Crystal & Symmetry & System & Functional & Remark & Result & measured \\
\hline
Ti$_3$Si$_4$C$_7$ & #160 & - & r2SCAN & - & V/N 11.5 Å³ per atom & - \\
LaAu$_2$InO$_4$ (lanthanum gold indium oxide) & #164 & - & r2SCAN & - & calculated direct gap E$_g$,dir 1.190 eV & - \\
NaK$_2$Br$_3$ (sodium potassium bromide) & #139 & with the lattice vectors of NaK$_2$Cl$_3$ & DD-r2SCANH & - & calculated bandgap 7.69 eV & - \\
Li$_2$CsCl$_3$ (lithium cesium chloride) & #71 & - & r2SCAN0 & - & calculated bandgap 7.80 eV & - \\
HfW$_2$SiC$_4$ & #156 & - & vdW-DF3-opt1 & - & density of states N(E) averaged over approximately E$_F$ ± 0.2 eV 0.231 states/eV per atom & - \\
GeBi2Te4 & R3m & - & r2SCAN+rVV10 & - & formation energy -0.18 eV atom⁻¹ & GeBi2Te4 (R-3m): formation enthalpy = -114 kJ/mol \\
YAl2 & P6/mmm & +2% biaxial strain in the (0001) plane & MACE-MPA-0 (machine-learned potential) & - & lowest zone-center optical phonon frequency (negative if imaginary) 148.0 cm⁻¹ & - \\
RbK4AuP2 & R-3m & - & MACE-MPA-0+D3(BJ) (machine-learned potential) & - & elastic constant C$_{44}$ 3.15 GPa; ν$_{VRH}$ 0.351; polycrystalline longitudinal sound velocity 3.103 km/s; v$_t$ (polycrystal) 1.488 km/s; Debye temperature from elastic constants 162.4 K & - \\
ZrSe (zirconium selenide) & #63 & - & SevenNet-0 (machine-learned potential) & - & formation energy -1.20 eV atom⁻¹ & - \\
K₃Na₂RbSb₂ & P3m1 & - & LDA & - & V/N 35.4 Å³ per atom & - \\
BaCu$_2$HfS$_4$ (barium copper hafnium sulfide) & #23 & +1.2% strain applied along the [100] axis & r2SCAN & - & V/N 24.1 Å³ per atom & - \\
Ta2RhSi2 & P4/mbm & - & optB88-vdW & - & density of states N(E) averaged over approximately E$_F$ ± 0.2 eV 0.606 states/eV per atom & - \\
Na$_4$AuIBrCl & #10 & -1.6% strain applied along the [001] axis & PBEsol & - & V/N 26.5 Å³ per atom & - \\
Pd-In-Sn compound PdInSn & #46 & - & r2SCAN & - & density of states N(E) averaged over approximately E$_F$ ± 0.2 eV 0.334 states/eV per atom & - \\
CdHg$_3$Se$_4$ (cadmium mercury selenide) & #221 & - & HSE06 & - & V/N 23.4 Å³ per atom & - \\
LaMoN$_3$ (lanthanum molybdenum nitride) & #26 & - & r2SCAN+SOC & - & calculated direct gap E$_g$,dir 1.655 eV & - \\
InAl3AsSb3 & P3m1 & - & PET-MAD-S 1.6 (machine-learned potential) & - & elastic constant C$_{44}$ 21.86 GPa; ν$_{VRH}$ 0.284; empirical-model Hv 4.000 GPa; polycrystalline longitudinal sound velocity 4.398 km/s; v$_t$ (polycrystal) 2.415 km/s; Debye temperature from elastic constants 260.7 K & - \\
BiSb$_3$Se$_2$Te$_4$ & #160 & - & r2SCAN+D3(BJ) & without LO-TO splitting & highest-frequency Γ mode without LO–TO splitting 183 cm⁻¹ & - \\
K2Al2SeS3 & P1 & - & WC & - & formation energy -1.30 eV atom⁻¹ & - \\
chalcopyrite beryllium silicon nitride & - & - & PBEsol & - & calculated direct gap E$_g$,dir 3.425 eV & - \\
3R-tantalum(IV) sulfide & #160 & -1% strain applied along the [0001] axis & r2SCAN+D3(BJ) & - & density of states N(E) averaged over approximately E$_F$ ± 0.2 eV 0.747 states/eV per atom; mean carrier speed at the Fermi energy 2.697 10⁵ m/s; total energy per atom referenced to zero strain 0.315 meV atom⁻¹; tension-positive uniaxial stress -0.551 GPa & - \\
Ti-Fe-Ni compound Ti$_3$Fe$_2$Ni & #123 & - & PBEsol & - & calculated bandgap 0.00 eV & - \\
Ta-Nb-Ni compound Ta$_3$NbNi$_2$ & #38 & - & MACE-MPA-0 (machine-learned potential) & - & formation energy -0.11 eV atom⁻¹ & - \\
Ge$_3$BiGaTe$_6$ & #160 & - & r2SCAN+rVV10 & - & unit cell dimension a 4.150 angstrom; unit-cell parameter c 63.30 angstrom; mass per unit volume 6.659 g/cm^3; mean NN distance 2.862 angstrom & - \\
Mg-Pd compound Mg$_2$Pd & #139 & - & HSE06 & - & V/N 18.0 Å³ per atom & - \\
CuIrSnS4 & Imma & - & HSE06 & - & calculated bandgap 1.54 eV & - \\
β-selenium(IV) oxide & #26 & under biaxial strain of -1.6% in the (001) plane & PET-OMat-S+D3(BJ) (machine-learned potential) & - & lowest zone-center optical phonon frequency (negative if imaginary) 35.90 cm⁻¹ & - \\
Li$_3$InAl$_2$Te$_6$ (lithium indium aluminum telluride) & #82 & - & PBEsol & - & B$_0$ 28 GPa & - \\
Ta$_2$ZrC$_3$ (tantalum zirconium carbide) & #129 & - & PET-OMat-S (machine-learned potential) & - & formation energy -0.73 eV atom⁻¹ & - \\
Ni-Cu-Sn compound NiCu$_2$Sn & #38 & - & PBEsol & - & formation energy -0.09 eV atom⁻¹ & NiCu2Sn (alloy, Fm-3m): formation enthalpy = -0.1461 eV/atom (298 K, tin solution drop calorimetry) \\
Sc-Co-Zn compound ScCo$_4$Zn & #216 & - & r2SCAN+rVV10 & - & V/N 12.7 Å³ per atom & - \\
Ti-In compound Ti$_5$In$_3$ & #65 & - & AM05 & - & density of states N(E) averaged over approximately E$_F$ ± 0.2 eV 1.260 states/eV per atom & - \\